Formula  Symmetry  Case  experiment  Method  Remark  Magnetic moment per atom [μB/atom]
CoMn  R-3m  ε = +2% along [11-20], all other strain components zero  -  DFT (PBE)  doubtful  0.42
AuInSe8V4  F-43m  -  -  DFT (PBEsol)  -  0.56
Mn3Pt  Pm-3m  -  -  DFT (PBEsol)  not the ground state  0.43
CoFe4Ni4Pt  Pm  (001)-plane biaxial strain: +4.5%  -  DFT (PBEsol)  -  1.58
Ba2RuSnO6  Fm-3m  -  -  DFT (PBEsol)  -  0.22
Ni3Pt  Fm-3m  -  Ni0.75Pt0.25 (alloy): saturation moment per atom 0.44 μB  revPBE  -  0.53
Sr3Co2Au6Sn3  C2/m  -  -  DFT (PBE)  -  0.18
WVS4  Cmmm  -  -  revTPSS  -  0.13
FeLi2MnO4  P2  (001) in-plane biaxial strain of -1.5%, no out-of-plane cell relaxation  -  DFT (PBE)  -  0.00
Fe3AlB  Pm-3m  -  -  DFT (PBE)  -  0.82
Eu2CoMoO6  Immm  -  -  PBE+U  -  0.00
double perovskite Ba2CoMoO6  -  -  -  RPBE  -  0.30
FeMnNiPt  Cmmm  pressurized to 4.5 GPa  -  DFT-LDA  doubtful  0.78
FeGa2Te4  P-42m  at 3 GPa  -  DFT (PBE)  -  0.00
Fe2IrPd  P4/mmm  (001)-plane biaxial strain: +0.8%  -  RPBE  -  0.00
MnO3Ti  R3c  (0001) in-plane biaxial strain of +3%, no out-of-plane cell relaxation  -  DFT (PBE)  -  0.00
ordered MnS0.5Te0.5  R-3m  under uniaxial strain of +2.4% in the [0001] direction  -  DFT (PBE)  -  0.00
MgMn3Te4  P-4m2  -  -  DFT-LDA  -  0.00
Fe5GeO14Y3  P3  -  -  PBE+U  -  0.22
AgCrSeTe  R3m  +1.5% biaxial strain in the (0001) plane  -  MS2  -  0.75
SmO  Fm-3m  at 3 GPa  -  DFT (PBEsol)  -  2.92
BaCo2Li9  P6/mmm  -  -  DFT-LDA  -  0.18
LaMnSi2  Cmcm  (100) in-plane biaxial strain of +3.6%, no out-of-plane cell relaxation  LaMnSi2 (Cmcm): net moment 0.45 μB/atom (extrapolated to infinite field, at 4.2 K, by magnetic measurements, on a polycrystal)  DFT (PBE)  -  0.49
CuAu-type NiPt  -  collinear AFM, moments changing sign from one (110) plane to the next  NiPt (disordered, Fm-3m): saturation moment per atom 0.25 μB (disordered, vibrating sample magnetometer)  r2SCAN meta-GGA  -  0.00